Computed values

## hexagonal Zr₃Ir₂RhAl₃ (P-62m)
r2SCAN results
E_form: -0.99 eV/atom

## monoclinic Mg₂Cd₂Zn₃S₇ (Cm)
MACE-MPA-0 (machine-learned potential) results
remark: without LO-TO splitting
highest-frequency Γ mode without LO–TO splitting: 359 1/cm

## Cu2Sb-type MnAlGe (P4/nmm)
PET-OMat-S (machine-learned potential) results
V/N: 14.9 Å³/atom
expt.: volume 15.15 Å³/atom (diffraction)

## trigonal SiC (P3m1), +1% axial strain in the [1-100] direction
HSE06 results
V/N: 10.3 Å³/atom
expt.: unstrained SiC (R3m): volume 10.36 Å³/atom (diffraction)

## trigonal MgTiF₆ (P-31c)
PBEsol results
E_onset (α = 10 μm⁻¹): 4.925 eV
reflectance at 589 nm: 5.840 %
real refractive index (589 nm): 1.637
optical constant k at λ = 589 nm: 0.000
real refractive index (193 nm): 1.146
optical constant k at λ = 193 nm: 0.212

## hexagonal Xe (P6₃/mmc)
LDA results
bulk modulus K: 7 GPa
expt.: bulk modulus 4.3 GPa (hcp)

## trigonal Sc₂CuInO₅ (P3m1)
LDA+U results
V/N: 11.5 Å³/atom

## monoclinic Ca₂RuRhO₆ (C2/m)
r2SCAN results
calculated band gap: 0.00 eV

## cubic TbTe (Fm-3m), +2% (110) biaxial strain
MACE-MPA-0 (machine-learned potential) results
V/N: 30.1 Å³/atom
expt.: unstrained TbTe (Fm-3m): volume 28.89 Å³/atom (diffraction)

## FeCoNi14 (Amm2)
MACE-MPA-0 (machine-learned potential) results
G_VRH: 93.81 GPa
isotropic Young's modulus in the Voigt–Reuss–Hill (VRH) scheme: 244.6 GPa
polycrystalline Poisson's ratio ν (Hill average): 0.303
polycrystalline longitudinal elastic wave velocity v_l: 6.123 km/s
transverse elastic wave velocity in the polycrystal: 3.252 km/s
Θ_D (elastic): 487.1 K

## monoclinic Mo₃S₄Se₂ (Cm), at a pressure of 2 GPa
r2SCAN+D3(BJ) results
remark: doubtful
average electron effective mass: 0.61 m_0

## ZrNi2In5 (I4/mmm), +1.5% biaxial strain in the (001) plane
r2SCAN results
V/N: 19.0 Å³/atom